{"formula": "Al2PSb", "sg": "R3m", "case": "at 8 GPa", "xc": "PBEsol", "lowest zone-center optical phonon frequency (negative if imaginary) [cm⁻¹]": 48.88}
{"formula": "Al₃PAs₂", "sg": "Imm2", "xc": "PBEsol", "V/N [Å³ per atom]": 22}
{"formula": "SmRe₃FeGe₂", "sg": "Pnnm", "xc": "PBE", "V/N [Å³ per atom]": 17}
{"formula": "tetragonal perovskite PbTiO₃", "xc": "PBEsol", "V/N [Å³ per atom]": 13, "experiment": "volume 12.67 Å³/atom (158 K, diffraction)"}
{"formula": "Sc2InAlN4", "sg": "R-3m", "case": "+1% uniaxial strain along [0001]", "xc": "PBEsol", "ε(0)": 38}
{"formula": "VNbO₄", "sg": "Cmmm", "xc": "LDA", "V/N [Å³ per atom]": 10}
{"formula": "La2Ag3Cu3Al4", "sg": "Amm2", "xc": "PBE", "V/N [Å³ per atom]": 19}
{"formula": "Fe₃Ni₄Hg", "sg": "Pmmm", "case": "+0.8% biaxial strain in the (001) plane", "xc": "PBE", "average DOS within approximately ±0.2 eV of the Fermi level [states/eV per atom]": 0.809, "spin polarisation of the electronic states near the Fermi level [%]": -56.49, "maximum atom-resolved spin moment [μB]": 2.807, "strain energy Es [meV/atom]": 0.699, "⟨σ∥⟩ (tension positive) [GPa]": 1.294}
{"formula": "NbAlN", "sg": "P31m", "xc": "PBE", "formation energy from the elements [eV/atom]": -0.5}
{"formula": "VTa₂N₃", "sg": "P6̄m2", "xc": "SevenNet-0 (machine-learned potential)", "V/N [Å³ per atom]": 10}
{"formula": "LuTaO₄", "sg": "P4̄m2", "case": "at 6 GPa", "xc": "optB88-vdW", "calculated min. direct gap [eV]": 2.741}
{"formula": "ZrAlPb2", "sg": "Pmma", "xc": "LDA", "V/N [Å³ per atom]": 23}
{"formula": "1T-PdTe₂", "case": "at 3 GPa", "xc": "PBEsol", "remark": "without LO-TO splitting", "top zone-centre optical mode [cm⁻¹]": 191}
{"formula": "ordered RuGe₀.₂₅Si₀.₇₅", "sg": "R3", "case": "+1.5% uniaxial strain along [0001]", "xc": "PBE", "strain energy Es [meV/atom]": 2.806, "uniaxial stress (tension positive) [GPa]": 4.458}
{"formula": "TiIrCoAl", "sg": "P4mm", "xc": "SevenNet-0 (machine-learned potential)", "V/N [Å³ per atom]": 13}
{"formula": "Li2AgBi", "sg": "Fm-3m", "case": "on the lattice of Li2AgSn", "xc": "PBEsol", "average DOS within approximately ±0.2 eV of the Fermi level [states/eV per atom]": 0.290, "average Fermi velocity [10⁵ m/s]": 7.857}